DFT results

formula; symmetry; system; functional; B_0 [GPa]; expt.
ZrSiN2O; Cc; -; SevenNet-l3i5 (machine-learned potential); 139; -
Mn6AuInC2; P4/mmm; -; MACE-MPA-0 (machine-learned potential); 134; -
PtCo4Al7; Pmmm, no. 47; -; SevenNet-l3i5 (machine-learned potential); 140; -
NbS2; P-3m1, no. 164; on the lattice of PtS2; PBE+D3(BJ); 96; NbS2 (3-layer polytype, R3m): bulk modulus 57 GPa (powder X-ray diffraction in a diamond anvil cell to 14 GPa)
TaNb5As6; P-6m2, no. 187; -; PET-OMAD-S (machine-learned potential); 155; -
HfNiGe; F-43m, no. 216; -; DFT-PBEsol; 159; -
GaIn4P4As; R3m, no. 160; -; GFN1-xTB (tight binding); 66; -
Al4PAs3; P3m1, no. 156; -; GFN1-xTB (tight binding); 68; -
InBNP; P-6m2; -; PBE+D3; 65; -
HfN; Fm-3m, no. 225; on the lattice of TiN; DFT-PBEsol; 637; unstrained HfN (rock salt, Fm-3m): bulk modulus 306 GPa
KCuO; I4/mmm, no. 139; -; DFT-PBEsol; 34; -
Hg8S3Se3Te2; P3m1; -; Stillinger-Weber (force field); 53; -
Ti3Co3GeSi2; P-6; -; MACE-MPA-0 (machine-learned potential); 186; -
KSb2; Fd-3m, no. 227; on the lattice of KBi2; DFT-PBEsol; 22; -
YSb; P6_3/mmc, no. 194; -; PET-OMat-S (machine-learned potential); 57; YSb (NaCl type, Fm-3m): bulk modulus 66 GPa
TiW2NbCo8; R3m, no. 160; -; MACE-MPA-0 (machine-learned potential); 216; -